Calculated properties

Compound & Space group & Case & experiment & Functional & Remark & Result \\
\hline
monoclinic ZnTiWO$_{6}$ & Cm & - & - & r²SCAN & doubtful: it includes the strain energy of another functional's geometry & formation energy -2.44 eV/atom \\
tetragonal InTaO$_{4}$ & I4$_{1}$/amd & - & - & HSE06@PBE & - & computed band gap 4.27 eV \\
trigonal InBNP & P3m1 & - & - & PBE & without LO-TO splitting & highest zone-center phonon frequency 906 cm-1 \\
AlB3N3P & P3m1 & at 0.5 GPa & - & PBE & - & computed band gap 0.00 eV \\
tetragonal Sr$_{2}$BiTaO$_{6}$ & P4/mmm & - & - & PBE & - & formation energy -2.29 eV/atom \\
trigonal GaAl$_{2}$ & P$\bar{3}$m1 & - & - & r²SCAN & - & density of states within about 0.2 eV of the Fermi level 0.359 states/eV per atom; mean Fermi velocity 14.28 10⁵ m/s \\
Mg2Mn3AlS8 & R-3m & - & - & revPBE & doubtful: it includes the strain energy of another functional's geometry & formation energy -0.75 eV/atom \\
Li8SnO6 & R-3 & +2% biaxial strain in the (10-10) plane & - & PBEsol & - & mean electron effective mass 0.58 m_e \\
rhombohedral LiGaO$_{2}$ & R3m & - & LiGaO2 (orthorhombic, Pna21): band gap = 5.6 eV & PBEsol & - & computed smallest direct gap 0.877 eV \\
HfVO4 & P21 & - & - & MACE-MPA-0 (machine-learned potential) & doubtful & lowest optical phonon at the zone centre (negative if imaginary) -43.87 cm⁻¹ \\
trigonal ordered GaP$_{0.5}$As$_{0.5}$ & P3m1 & - & GaP0.5As0.5 (alloy, F-43m): band gap = 2.0 eV (300 K) & GW (G0W0 from LDA) & - & computed band gap 1.07 eV \\
monoclinic TiTa$_{2}$Nb$_{3}$N$_{6}$ & Cm & [001]–[010] shear strain: +2.25% & - & WC & - & density of states within about 0.4 eV of the Fermi level 0.354 states/eV per atom \\
monoclinic ordered Ge$_{0.5}$Si$_{0.5}$O$_{2}$ & P2 & cell parameters taken from TiSiO$_{4}$ & - & mBJ & - & computed smallest direct gap 5.471 eV \\
MgCdZn2O4 & P-42m & - & - & SevenNet-0 (machine-learned potential) & - & elastic constant C44 53.44 GPa \\
hexagonal MgSc$_{2}$PbO$_{6}$ & P$\bar{6}$m2 & - & - & LDA & doubtful: it includes the strain energy of another functional's geometry & formation energy -2.74 eV/atom \\
rhombohedral ordered Sc$_{0.6}$Al$_{0.4}$N & R$\bar{3}$m & - & - & vdW-DF-cx & - & computed smallest direct gap 1.514 eV \\
trigonal ordered Hg$_{0.25}$Zn$_{0.75}$S$_{0.5}$Se$_{0.5}$ & P3m1 & - & - & LDA & - & lowest optical phonon at the zone centre (negative if imaginary) 29.87 cm⁻¹ \\
orthorhombic ordered Rb$_{0.5}$K$_{0.5}$AlBr$_{4}$ & Cmmm & - & - & r²SCAN+rVV10 & - & mean electron effective mass 0.38 m_e \\
Cd2SSe & R3m & - & - & PBE+D3 & - & volume 27.0 Å³/atom \\
orthorhombic ordered Mg$_{0.5}$Zn$_{0.5}$S$_{0.5}$Se$_{0.5}$ & Pmm2 & - & - & GW (G0W0 from PBE) & - & computed smallest direct gap 3.104 eV \\
orthorhombic Nb$_{2}$O$_{5}$ & Pbam & - & Nb2O5 (phase not stated): formation enthalpy = -455.2 kcal/mol (298 K, combustion calorimetry) & PBE & - & formation energy -2.60 eV/atom \\
AgCo2Ni & Pmm2 & - & - & PET-OMat-S (machine-learned potential) & - & formation energy 0.31 eV/atom \\
Ge3SeTe2 & C2/m & - & - & HSE03 & - & computed band gap 0.42 eV \\
GaTe & - & two-dimensional (2D) nanosheet & - & HSE06@PBE & - & electron affinity 3.64 eV \\
rhombohedral Bi$_{3}$Sb$_{5}$ & R3m & - & - & PET-OMAD-S (machine-learned potential) & - & formation energy 0.00 eV/atom \\
tetragonal Cu$_{2}$Cd$_{2}$N & P4/mmm & pressure: 6 GPa & - & AM05 & - & volume 14.1 Å³/atom \\
half-Heusler ZrCoBi & - & +1.5% strain along the [110] axis, no transverse cell relaxation & - & PBEsol & - & mean distance to the nearest neighbour 2.659 Å; shortest distance from Bi to its first shell of neighbours 2.665 Å; longest distance from Bi to its first shell of neighbours 2.680 Å \\
monoclinic NbMoPt$_{2}$ & Pm & - & - & PBE & - & density of states within about 0.2 eV of the Fermi level 0.897 states/eV per atom \\
orthorhombic FePtPdNi & Pmmm & +1.5% (010) biaxial strain, out-of-plane dimension fixed & - & LAK & - & computed band gap 0.00 eV \\
hexagonal TaN & P6$_{3}$mc & pressure: 8 GPa & TaN (ε, hexagonal, P-62m) at ambient pressure: band gap = 0 eV (a metal, no gap) & r²SCAN+SOC & - & computed band gap 0.00 eV \\
rhombohedral ordered Sr$_{0.5}$Ca$_{0.5}$S$_{0.5}$Te$_{0.5}$ & R3m & - & - & rVV10 & - & mean electron effective mass 0.39 m_e \\
tetragonal Co$_{2}$CuAl & P4/mmm & - & - & PET-OMat-S (machine-learned potential) & - & formation energy -0.12 eV/atom \\